{"compound": "Ba₃Bi₂O₉Te", "space_group": "P3̄c1", "method": "PBE", "ΔH_f [eV atom⁻¹]": -1.9}
{"compound": "NaFeO₂ (sodium ferrite)", "space_group": "Pna2₁", "method": "RPBE", "atomic volume [Å^3/atom]": 14, "experiment": "volume = 13.60 Å³/atom (diffraction)"}